First-principles data

Task: estimate the DFT-HSE06 result for MoPtAu [Cmmm].
Answer: computed band-gap energy 0.00 eV

Q: What does DFT-HSE06 give for GaAl₂P₃ [P3m1, No. 156]?
A: The computed band-gap energy is 2.15 eV.

Task: estimate the DFT-HSE06 result for SrAu₄Sb₄ [I4/m, No. 87] (on the lattice of SrAu4Bi4).
Answer: computed band-gap energy 0.00 eV

Q: What does rSCAN give for FePSe [P2₁/c, No. 14] (+0.75% uniaxial strain along [001])?
A: The computed band-gap energy is 0.42 eV.

Task: estimate the MS-PBEl result for alpha-AgGaO₂ [R3̄m, No. 166].
Answer: computed band-gap energy 0.66 eV
When it is measured, the band gap is 2.5 eV (3-layer polytype, powder, diffuse reflectance).

Q: What does DFT-HSE06 give for Hf3AuN [Pm-3m] (+2% biaxial strain in the (110) plane)?
A: The computed band-gap energy is 0.00 eV.

Q: What does mBJ give for CuZnHgBSe4 [I-4]?
A: The computed band-gap energy is 0.86 eV.

Task: estimate the DFT (LDA) result for VWCN [P3m1, No. 156] (-0.8% uniaxial strain along [1-100]).
Answer: computed band-gap energy 0.00 eV

Q: What does DFT-r2SCAN give for Cu₃GaTe₄ [I4̄2m, No. 121]?
A: The computed band-gap energy is 0.00 eV.

Task: estimate the DFT-PBEsol result for WV₄C₅ [P3m1, No. 156].
Answer: computed band-gap energy 0.00 eV

Task: estimate the DFT-HSE06 result for Sc3SnO2 [P63/mmc] (+0.75% shear strain between [0001] and [1-100]).
Answer: computed band-gap energy 0.00 eV

Q: What does DFT-PBEsol give for Sr2CuGa [R3m]?
A: The computed band-gap energy is 0.00 eV.

Q: What does DSH give for ScInTeS₅ [P1, No. 1] (on the lattice of InGaTeS5)?
A: The computed band-gap energy is 2.56 eV.

Q: What does DFT-HSE06 give for β-BeO (-1% uniaxial strain along [100])?
A: The computed band-gap energy is 9.22 eV.
In experiments on unstrained BeO (wurtzite, P63mc), the band gap is 10.6 eV.

Task: estimate the DD-RSH-CAM result for C₅H₄N₂O₂ [P2₁/m, No. 11] (-1% uniaxial strain along [010]).
Answer: computed band-gap energy 6.56 eV

Q: What does HSE12s+SOC give for YTaN₂O [P4mm, No. 99] (at 10 GPa)?
A: The computed band-gap energy is 1.75 eV.
When YTaN2O (alloy, Pnma) at ambient pressure is measured, the band gap is 2.1 eV (diffuse reflectance).